GaS9SbTb4 (Aea2); DFT-PBEsol; lattice constant a 13.385 Å; lattice constant b 13.648 Å; c lattice constant 13.955 Å; vs measured: a = 13.53, b = 13.85, c = 14.05 Å (293 K, diffraction, on the paper's own axes)
BrNaO3 (P213); DFT-PBE; lattice constant a 6.830 Å; vs measured: a = 6.707 Å (303 K, X-ray diffraction)
delafossite CoO2Pd; PBE+U; lattice constant a 2.866 Å; c lattice constant 17.835 Å; vs measured: a = 2.831, c = 17.746 Å (delafossite 3R, hexagonal setting, powder X-ray diffraction)
CaO4W (I41/a); hybrid DFT (HSE06); lattice constant a 5.261 Å; c lattice constant 11.410 Å; vs measured: a = 5.243, c = 11.376 Å (scheelite, single crystal, single-crystal X-ray diffraction)
vacancy-ordered double perovskite Cs2I6Te; optB88-vdW; lattice constant a 11.732 Å; vs measured: a = 11.72 Å (cubic)
zircon-type O4PSc; SCAN; lattice constant a 6.582 Å; c lattice constant 5.780 Å; vs measured: a = 6.573, c = 5.792 Å (powder X-ray diffraction)
pyrite-type RuSe2; DFT-PBEsol; lattice constant a 5.917 Å; vs measured: a = 5.92 Å (C2 (pyrite type))
AgTe2Tl (I-4m2); B3LYP; lattice constant a 3.695 Å; c lattice constant 19.070 Å; vs measured: a = 3.92, c = 15.22 Å (298 K)